Simulation summary

With DFT-HSE06, we obtain for Rb2FeF5 [P4/mmm] a V/N of 20 Å^3/atom. Measurements on Rb2FeF5 (Pnma) find a volume of 16.48 Å³/atom (diffraction).
With DFT-r2SCAN, we obtain for GaBiAg2S4 [I-42m] a V/N of 25 Å^3/atom.
Calculations on NiHfSi3 [P2/m] (-1.6% biaxial strain in the (100) plane) with DFT-r2SCAN yield a V/N of 14 Å^3/atom.
With DFT-r2SCAN, we obtain for CoIrGe2 [P21] (+0.8% uniaxial strain along [001]) a V/N of 14 Å^3/atom.
Calculations on CdPb3Se4 [I4/mmm] with DFT-r2SCAN yield a V/N of 28 Å^3/atom.
Calculations on Pt4NbSe8Te2 [P3m1] with rVV10 yield a V/N of 23 Å^3/atom.
Calculations on Cd4Bi2O [I4/mmm] with vdW-DF-C09 yield a V/N of 23 Å^3/atom.
With DFT-r2SCAN, we obtain for Pb2SrBa3O8 [Amm2] a V/N of 17 Å^3/atom.
Calculations on Ca2SiTe4 [P21/m] with DFT-PBEsol yield a V/N of 31 Å^3/atom.
Calculations on Ag3KRb2Sb2 [R-3m] with DFT-r2SCAN yield a V/N of 33 Å^3/atom.
Calculations on Sc5Ge3 [P6_3/mcm] (+1.6% uniaxial strain along [1-100]) with DFT-r2SCAN yield a V/N of 20 Å^3/atom.
Calculations on La2NiZn3 [Pmm2] with DFT-PBEsol yield a V/N of 21 Å^3/atom.
Calculations on Rh4TiHf5 [P4/mmm] with PET-OMat-S (machine-learned potential) yield a V/N of 18 Å^3/atom.
With DFT-r2SCAN, we obtain for Zn2HgCdTe4 [Cm] a V/N of 32 Å^3/atom.
Calculations on MoNbHfS6 [R3] with r2SCAN+rVV10 (remark: not the ground state) yield a V/N of 20 Å^3/atom.
Calculations on Mn8O [Fm-3m] with DFT (LDA) (remark: doubtful: the cell isn't fully relaxed) yield a V/N of 10 Å^3/atom.
Calculations on C3I3P3 [R-3c] (at 3 GPa) with DFT (LDA) yield a V/N of 22 Å^3/atom.
With DFT-PBEsol, we obtain for W2SnHfO10 [Cm] a V/N of 14 Å^3/atom.
With PET-OMat-S (machine-learned potential), we obtain for Lu2S2Te [P-3m1] a V/N of 25 Å^3/atom.
Calculations on Ag2SrS2 [I4_1/amd] (+0.75% uniaxial strain along [100]) with DFT-PBEsol yield a V/N of 23 Å^3/atom.
With DFT-r2SCAN, we obtain for PdCs2F6 [Fm-3m] a V/N of 20 Å^3/atom. In the lab, PdCs2F6 (Fm-3m) shows a volume of 20.25 Å³/atom (diffraction).
With rVV10, we obtain for C14H8S2 [P2_1/c] a V/N of 11 Å^3/atom.
Calculations on InPdSb4 [P4/mmm] with SevenNet-l3i5 (machine-learned potential) (remark: doubtful: it relaxed to a cell whose proportions differ from the given one's by over 8%) yield a V/N of 31 Å^3/atom.
Calculations on MgZnO2 [C2/m] (at 8 GPa) with PET-MAD-S 1.6+D3(BJ) (machine-learned potential) yield a V/N of 9 Å^3/atom.